1. AgTiBr6 (P-1, No. 2): DFT (LDA) (remark: doubtful: it includes the strain energy of another functional's geometry) energy of formation -1.04 eV/atom
2. Cd2Si2PAs3 (C2, No. 5): vdW-DF-cx (remark: doubtful: it includes the strain energy of another functional's geometry) energy of formation -0.09 eV/atom
3. AlCo3 (Fm-3m, No. 225): SCAN net moment 1.23 μB/atom
4. NbLa2LiO6 (P21/c, No. 14): r2SCAN+D3(BJ) mean electron mass 2.06 m_e
5. hexagonal tungsten disilicide (P6222, No. 180): SG4 volume 13.3 Å³/atom; vs measured: WSi2 (I4/mmm): volume = 13.48 Å³/atom (diffraction)
6. K3AuSe2 (R-3c): SOGGA11 mean electronic relative permittivity 3.457, long-wavelength refractive index (mean over directions) 1.859, birefringence (extraordinary less ordinary index) 0.323
7. AsSeBr (P3m1, No. 156): rev-vdW-DF2 volume 25.8 Å³/atom
8. Ba2Ag5YSe5S (Cm): hybrid DFT (HSE06) calculated band gap 1.94 eV
9. WTaSe2Te2 (P3m1, No. 156): MS-PBEl (remark: doubtful: it includes the strain energy of another functional's geometry) energy of formation -0.37 eV/atom
10. SrNa2SiO4 (I-42m, No. 121): DFT-PBEsol mean electronic relative permittivity 2.954, long-wavelength refractive index (mean over directions) 1.719, birefringence (extraordinary less ordinary index) 0.060
11. CdPb3Sn2S6 (Pm), at 1.5 GPa: DFT-PBEsol lattice constant a 5.781 Å, lattice constant b 4.024 Å, lattice constant c 12.14 Å, density 6.844 g/cm³, mean distance to the nearest neighbour 2.783 Å, shortest distance from Sn to its first shell of neighbours 2.743 Å
12. Zn7S3Te4 (Imm2), +4.5% shear strain between [001] and [100]: hybrid DFT (HSE06) lowest optical phonon at the zone centre (negative if imaginary) 37.74 cm⁻¹